Calculated properties

compound, symmetry, method, remark, result, experiment
IrMgLa₂Ca, P4/mmm, DFT-r2SCAN, -, small-sphere absorption in water over the 400–700 nm range 27 μm²/μm³; small-sphere absorption in water over the 700–1350 nm range 6.3 μm²/μm³, -
Ho₃PON₄, I4/mcm, DFT-HSE06, 4f levels left out, calculated band gap Eg 2.7 eV, -
triclinic Mg₂B₂O₅, -, DFT-r2SCAN, -, volume 9 Å³ per atom, volume 9.57 Å³/atom (diffraction)
KHCl2, I4/mcm, r²SCAN+rVV10, -, H–Cl nearest-neighbor distance 1.55 Å; K–Cl nearest-neighbor distance 3.21 Å, -
RhAuBi4, C2/c, r²SCAN+rVV10, -, mean Bader basin volume V_Bader of Rh 18.4 Å3; mean Bader basin volume V_Bader of Au 26.4 Å3; mean Bader basin volume V_Bader of Bi 28.2 Å3, -
FeCoRbCl₆, C2, r²SCAN+U+rVV10 shifted to the HSE06 gap, -, optical absorption edge at 1 μm⁻¹ (direct transitions only) 2.86 eV; calculated offset of the absorption onset above the band gap 0.04 eV; optical absorption edge at 10 μm⁻¹ (direct transitions only) 3.44 eV; α_dir(589 nm) 0.00 per μm; η_max of an ideal 0.5 μm thick solar cell (direct transitions only) 6.0 %, -
Cs2RbMnCl6, I4/mmm, DFT-HSE06, -, calculated band gap Eg 1.6 eV, -
Ga₂Pt₂YLa, P3̄m1, DFT-r2SCAN, -, dip position in the reflection spectrum 450 nm; reflectance R(λ_dip) 36 %, -
Cd₂Ba₂O₂TeS, P3m1, r²SCAN + spin-orbit coupling, -, valence-band spin splitting 0.00 meV; energy separation of the spin-split conduction bands 0.00 meV, -
Sr3Pa2ZrN6, C2/m, DFT-r2SCAN, -, small-sphere absorption in water over the 400–700 nm range 9.4 μm²/μm³; small-sphere absorption in water over the 700–1350 nm range 17 μm²/μm³, -
(NH4)2Ni(SO4)2·6H2O, P21/c, r²SCAN+U+rVV10 shifted to the HSE06 gap, -, index of refraction at 8° to the a-axis for a wavelength of 589 nm 1.53; real part of the refractive index for E ∥ b at 589 nm 1.54; principal refractive index at 589 nm (axis nearly normal to the ab plane) 1.54, "refractive index 1.5007 (monoclinic, at 589 nm)"
Ba2Pd6SbP, R-3m, DFT-r2SCAN, -, mean Bader basin volume V_Bader of Ba 26.8 Å3; mean Bader basin volume V_Bader of Pd 21.5 Å3; mean Bader basin volume V_Bader of Sb 24.4 Å3; mean Bader basin volume V_Bader of P 14.9 Å3, -
Zn₅Sc₄La, P4/mmm, DFT-r2SCAN, -, L* value 78; a* value -2; CIELAB b* -1; C*ab 2, -
ScPt2Si2, C2/m, DFT-r2SCAN, -, number of 3d electrons per scandium atom in filled states 1.8; occupied Sc 3d band center relative to the Fermi level -2.45 eV; number of 5d electrons per platinum atom in filled states 9.0; occupied Pt 5d band center relative to the Fermi level -4.64 eV; number of 3p electrons per silicon atom in filled states 3.0; occupied Si 3p band center relative to the Fermi level -4.55 eV, -
C₂₀H₂₂N₄O₆S₂, P1̄, r²SCAN+rVV10, -, EFG tensor eigenvalue Vzz for S -20.4 ×10²¹ V/m²; asymmetry parameter of the electric field gradient at S 0.40; S NQCC (absolute value) 34.2 MHz; highest pure quadrupole resonance frequency of sulfur 17.6 MHz, -
Sm₃NaSiS₇, P6₃, DFT-r2SCAN, -, number of 5d electrons per samarium atom in filled states 1.8; number of 3p electrons per silicon atom in filled states 2.2; number of 3p electrons per sulfur atom in filled states 4.8; normalized first moment of the occupied S 3p projected density of states about the VBM -2.03 eV, -
C₁₅H₁₅BrN₄, P2₁/m, r²SCAN+rVV10, -, hole effective mass along [001] 4.6 m_0; hole mass along the b-axis 12 m_0; mh* (⊥ bc plane) 14 m_0, -
SrY4Au5, P4/mmm, DFT-r2SCAN, -, real permittivity ε′ at 633 nm -4.3; ε″(633 nm) 6.2, -
Ag₃MgSr₂Sb₄, P4̄m2, r²SCAN+rVV10, -, electronic density of states N(EF) with SO coupling 0.12 per eV per atom, -
ZrSc₃Cs₃S₈, R3̄m, r²SCAN + spin-orbit coupling, -, r2SCAN gap with SOC 1.68 eV, -
MoHoC₂, Pnma, DFT-r2SCAN, -, L* value 75; a* value 2; CIELAB b* 1; C*ab 3, -
Ba2SrMg, P4mm, DFT-r2SCAN, -, magnetization M 0.1 μB/atom, -
CaSc(BO3)2, R-3, DFT-r2SCAN, -, L* value 25; a* value 10; CIELAB b* 3; C*ab 10, -
Ca2Pd4Sn3As, P-4m2, DFT-r2SCAN, -, volume 22 Å³ per atom, -
LiAc2WO6, P21/c, r²SCAN+U, -, average net Bader charge per Li atom 0.91 e; average net Bader charge per Ac atom 2.29 e; average net Bader charge per W atom 2.78 e; average net Bader charge per O atom -1.38 e, -
V2Ru5Ir, Cm, DFT-r2SCAN, -, unscreened Drude plasma frequency ħω_p 4.67 eV; smallest eigenvalue of the unscreened plasma frequency tensor 4.44 eV; ħω of the lowest plasmon 10.83 eV; solar absorptivity of the opaque material 31 %; luminous transmittance of a 10 nm thick film 7 %; bandwidth of hyperbolic dispersion 0.00 eV, -
NpI₂F, R3m, r²SCAN+rVV10, -, volume 30 Å³ per atom, -
Cd₂Ag₂RbCl₇, I4/mmm, r²SCAN+rVV10 shifted to the HSE06 gap, -, "no(589 nm) 1.90; n (E ∥ c, λ = 589 nm) 1.88", -
Nb₃SrO₇N, Cm, DFT-r2SCAN, -, modulus of elasticity in shear 47.3 GPa; Young's modulus (Y) 126 GPa; Poisson's coefficient ν 0.33; mass density 4.74 g/cm^3; K 117 GPa; universal anisotropy factor AU 0.41, -
KZnScF6, Imma, r²SCAN shifted to the HSE06 gap, -, optical absorption edge at 1 μm⁻¹ (direct transitions only) 7.51 eV; calculated offset of the absorption onset above the band gap 0.61 eV; optical absorption edge at 10 μm⁻¹ (direct transitions only) 8.45 eV; α_dir(589 nm) 0.00 per μm; η_max of an ideal 0.5 μm thick solar cell (direct transitions only) 0.0 %, -
Pt₉Ti₂Y, P4/mmm, DFT-r2SCAN, -, small-sphere absorption in water over the 400–700 nm range 7.0 μm²/μm³; small-sphere absorption in water over the 700–1350 nm range 2.6 μm²/μm³, -
Ir3Zn5, Cmmm, DFT-r2SCAN, -, formation energy per atom -0.2 eV/atom, -